DFT results

GaHg2CuTe3S [Cm], under biaxial strain of +3.6% in the (001) plane, other dimensions fixed by HSE06 hybrid DFT → computed Eg (direct) 0.575 eV, strain-induced change in total energy 20.90 meV atom⁻¹, average in-plane stress (tensile positive) 2.855 GPa
N [C2/c], external pressure of 6 GPa by HISS → computed Eg (direct) 10.07 eV; vs expt.: N2 (Pa-3): optical gap = 8.5 eV (film, 6 K, VUV absorption)
W3MoS5Se3 [P3m1], +1.6% uniaxial strain along [11-20] by DFT-LDA → computed Eg (direct) 1.111 eV
MgHgZn2S4 [R3m] by DFT (PBEsol) → computed Eg (direct) 0.885 eV
Ag2ZnSiS4 [Pc], -3% uniaxial strain along [001], other dimensions held by LDA+U → computed Eg (direct) 1.786 eV; vs expt.: unstrained Ag2ZnSiS4 (monoclinic, Pc): band gap = 3.28 eV (direct)
GaAlSb2 (gallium aluminum antimonide) [R3m], external pressure of 4 GPa by HSE12s → computed Eg (direct) 1.326 eV
InAl4P5 (indium aluminum phosphide) [I-4] by evGW0@r2SCAN → computed Eg (direct) 3.012 eV
ZnCuAgSiSe4 [I-4] by HSE06 hybrid DFT → computed Eg (direct) 1.447 eV
TiO2 (titanium oxide) [Pna2_1], uniaxial strain ∥ [010]: +2%, transverse dimensions constant by HISS → computed Eg (direct) 5.642 eV; vs expt.: unstrained TiO2 (anatase, I41/amd): smallest direct gap = 3.98 eV (experiment quoted from earlier work)
ScAgTe2 (scandium silver telluride) [P-3m1] by LDA (VWN) (remark: doubtful: the gap is so narrow that the bands may be crossed or inverted) → computed Eg (direct) 0.731 eV
SiGe9 [I-4m2] by HSE06 hybrid DFT → computed Eg (direct) 0.985 eV
Ca2GeI6 [R-3m] by HSE06+D3(BJ) → computed Eg (direct) 2.876 eV, Voigt–Reuss–Hill shear modulus 10.04 GPa, Young's modulus E in the Hill approximation 25.35 GPa, elastic tensor component C11 37.88 GPa, elastic tensor component C12 10.59 GPa, elastic tensor component C13 9.79 GPa
rutile SnO2, under uniaxial strain of +2.4% in the [001] direction by HSE06 hybrid DFT → computed Eg (direct) 2.616 eV; vs expt.: unstrained SnO2 (rutile, P42/mnm): band gap = 3.7 eV (0 K)
Na2FrAsS4 [I-42m] by r2SCAN meta-GGA → computed Eg (direct) 2.514 eV
MgTe [R-3m] by HSE06+D3 → computed Eg (direct) 3.011 eV; vs expt.: MgTe (F-43m): band gap = 3.6 eV
AuRb4HCl2 [P2/m] by r2SCAN0 → computed Eg (direct) 4.376 eV